Computed values

Calculations on the point defect Br_Se in TiSnS3Se (P3m1) (1 out of 4) with r²SCANh (remark: doubtful) yield a total magnetization of the cell of 0.500 μ_B and a maximum local spin moment of 0.143 μ_B.

With HSE06@PBE, we obtain for a sheet of skippenite (Bi2Se2Te) (R-3m) (3 layers) a CBM depth below vacuum of 4.61 eV.

With PBE+D3(BJ), we obtain for an isolated sheet of tetragonal BiOCl (P4/nmm) (1 layer thick) a cleavage energy of 0.42 J/m².

Calculations on a neutral S vacancy (site 2 of 4) in Mo4S4SeTe3 (P3m1) (36-atom cell, from the pure elements) with MACE-MPA-0 (machine-learned potential) (remark: doubtful: it includes the strain energy of another functional's geometry) yield an E_f of 2.65 eV.

With PBEsol, we obtain for Ga4PAs3 (Cm) a theoretical lowest direct band-gap energy E_dir of 0.657 eV. Experiment gives Ga4PAs3 (alloy, F-43m) a band gap of 1.72 eV (film, photoluminescence).

With r2SCAN, we obtain for InSn(10-10) (P63/mmc) (film thickness 4.0 Å) a surface energy of 0.46 J/m².

Calculations on the (010) surface of TiNbSiGe (Cm) (7.2 Å film) with revPBE (remark: doubtful: it includes the strain energy of another functional's geometry) yield a surface energy of 1.53 J/m².

With LDA, we obtain for ZrSiO4(110) (I41/amd) (film thickness 7.0 Å) an average nearest-neighbor distance of 1.717 angstrom, a distance between the top and bottom atomic planes of the slab of 6.481 angstrom and a minimum distance between any two atoms of 1.629 angstrom.

With HSE06, we obtain for the point defect H_i× in MgO (32-atom simulation cell) a theoretical energy gap between occupied and unoccupied states of 2.797 eV, a total magnetization of the cell of 1 μ_B and a maximum local spin moment of 0.308 μ_B.

With r²SCAN+rVV10, we obtain for Nd3InN (Pm-3m) an average volume per atom of 25.7 Å3/atom. Measurements on Nd3InN (Pm-3m) find a volume of 24.70 Å³/atom (diffraction).

Calculations on the (110) surface of TiVCN (P4/mmm) (4.1 Å film) with PET-MAD-S 1.6 (machine-learned potential) yield a surface energy of 1.54 J/m².

Calculations on the point defect Sb_Ge (site 2 of 2) in Ge5HfN8 (I-4) (1 out of 10) with PBEsol (remark: doubtful) yield a total magnetization of the cell of 0.406 μ_B and a maximum local spin moment of 0.068 μ_B.

Calculations on the (100) surface of WMo (Cmmm) (6.3 Å film) with PBEsol yield an E_vac − EF of 4.10 eV.

Calculations on Ge2SeTe(010) (Cm) (film thickness 8.1 Å) with r2SCAN yield an ionization energy of 5.08 eV.

Calculations on L12 Ag3Au(111) (film thickness 9.6 Å) with PW91 (remark: doubtful) yield a density of electronic states g(E) within roughly 0.2 eV on either side of the Fermi level of 0.236 states/eV per atom.

With LDA, we obtain for a sheet of PbO (P4/nmm) (2 layers) an ionization energy of 4.62 eV.

With HSE06@PBE, we obtain for In3Al2P3As2 (Cm) a theoretical maximum bandgap in the neighbourhood of the Fermi energy of 1.169 eV and a theoretical energy gap between occupied and unoccupied states of 1.169 eV.

With PBEsol, we obtain for CsO (Immm) a static relative permittivity of 7.6.

Calculations on the point defect Nb_Mo× in NbMoS2Se2 (P-6m2) (24-atom simulation cell) with r2SCAN (remark: doubtful) yield a density of electronic states g(E) within roughly 0.4 eV on either side of the Fermi level of 0.490 states/eV per atom.

With rev-vdW-DF2, we obtain for ScGe2SbSe5 (P3m1) an average volume per atom of 24.1 Å3/atom.

Calculations on Cs2HF (R-3m) with SevenNet-0+D3(BJ) (machine-learned potential) yield a C44 of 9.77 GPa, a Poisson's ratio (Hill) of 0.205, a longitudinal wave speed cL in a polycrystal of 2.496 km/s, a S-wave velocity of the polycrystalline material of 1.521 km/s and a θD from elastic constants of 160.0 K.

With r2SCAN, we obtain for the point defect B_As× (site 3 of 4) in GaB5As6 (Pmm2) (24-atom simulation cell) an average outward movement of the atoms coordinating the defect site of -0.232 angstrom and a maximum atomic displacement in the host lattice of 0.256 angstrom.

Calculations on Ag3Pt (Pm-3m) with PET-OMAD-S (machine-learned potential) yield a Hill-averaged shear modulus GH of 43.10 GPa, an E_VRH of 117.6 GPa, a ΔE_mix vs. Fm-3m Pt and Fm-3m Ag of 22.27 meV atom⁻¹, a Poisson's ratio (Hill) of 0.364, a longitudinal wave speed cL in a polycrystal of 3.882 km/s and a S-wave velocity of the polycrystalline material of 1.793 km/s.

Calculations on SrMg2Bi2(11-20) (P-3m1) (film thickness 4.8 Å) with PET-MAD-S 1.6+D3(BJ) (machine-learned potential) yield a surface energy of 0.65 J/m².

Calculations on a neutral Cd vacancy in defect chalcopyrite CdGa2Te4 (I-4) (35-atom cell, from the pure elements) with PBEsol (remark: doubtful: it includes the strain energy of another functional's geometry) yield an E_f of 2.29 eV.

With PBEsol, we obtain for SnGeO4(100) (P-421m) (film thickness 4.6 Å) a surface energy of 0.86 J/m².

Calculations on TaNb2C3(010) (Immm) (film thickness 8.9 Å) with PBEsol yield an average nearest-neighbor distance of 2.125 angstrom, a distance between the top and bottom atomic planes of the slab of 6.742 angstrom and a minimum distance between any two atoms of 2.037 angstrom.

With PBE, we obtain for B2 NiAl(110) (film thickness 12.1 Å) a density of electronic states g(E) within roughly 0.2 eV on either side of the Fermi level of 0.439 states/eV per atom.

Calculations on rock salt LaAs(001) (film thickness 9.2 Å) with PBEsol (remark: doubtful) yield a density of electronic states g(E) within roughly 0.2 eV on either side of the Fermi level of 0.053 states/eV per atom.

With HSE06, we obtain for monoclinic NaOH(010) (P21/m) (film thickness 10.1 Å) a CBM depth below vacuum of 1.32 eV.

With HSE06@PBE, we obtain for Ge2STe(010) (Cm) (film thickness 8.1 Å) an ionization energy of 5.26 eV.

With PBEsol, we obtain for a (010)-oriented slab of Sn2GeSi (around 8 Å in thickness, indices relative to the ordered structure's axes, outermost Ge exchanged for Pb) an E_vac − EF of 4.09 eV.